BiTaO₄ (space group P-4m2) by mBJ => electron band mass 1.02 mₑ
Ga3AlBSb5 (space group R3m), +3% biaxial strain in the (0001) plane by HSE06 => density of states within about 0.2 eV of the Fermi energy 0.039 states/eV per atom, E_strained − E_unstrained 18.38 meV/atom, mean in-plane normal stress in the tension-positive convention 3.483 GPa
HfFeAl5 (space group P4/mmm), -3.6% biaxial strain in the (110) plane, other dimensions held by r²SCAN => average nearest-neighbor distance 2.481 Å, minimum first-shell distance around Al 2.360 Å, distance from Al to its farthest first-shell neighbor 2.886 Å
MnAuNiAl (space group Pmmm) by LDA (remark: not the ground state) => computed VBM–CBM gap 0.0 eV
IrCo₃ (space group Imm2) by LDA => orbital moment m_orb of the most strongly magnetic element 0.064 μB
Ti3MnPt12 (space group Im-3m) by MACE-MPA-0 (machine-learned potential) => B_0 244 GPa
Sr₄AgCu₃ (space group Pmm2), uniaxial strain ε = -1% along [100] by r²SCAN => distance from Cu to its farthest first-shell neighbor 2.685 Å, average lateral strain 0.367 %
Sc₃Ir₂Cd₃ (space group P-62m) by r²SCAN => volume per atom 19 Å³/atom
Cs₃RbO₂ (space group P-4m2) by HSE06 (remark: doubtful) => direction-averaged hole mass m_h (harmonic mean) 2.486 mₑ
KNaNb₂S₆ (space group Cm) by GGA-PBEsol (remark: doubtful: the gap is so narrow that the bands may be crossed or inverted) => computed VBM–CBM gap 0.0 eV
IrS₂ (space group Pa-3) by r²SCAN => volume per atom 16 Å³/atom [measured: IrS2 (Pnma): volume 16.54 Å³/atom (diffraction)]
C16H4Cl4N4 (space group P-1) by HSE06+D3 => volume per atom 13 Å³/atom [measured: volume 12.89 Å³/atom (296 K, diffraction)]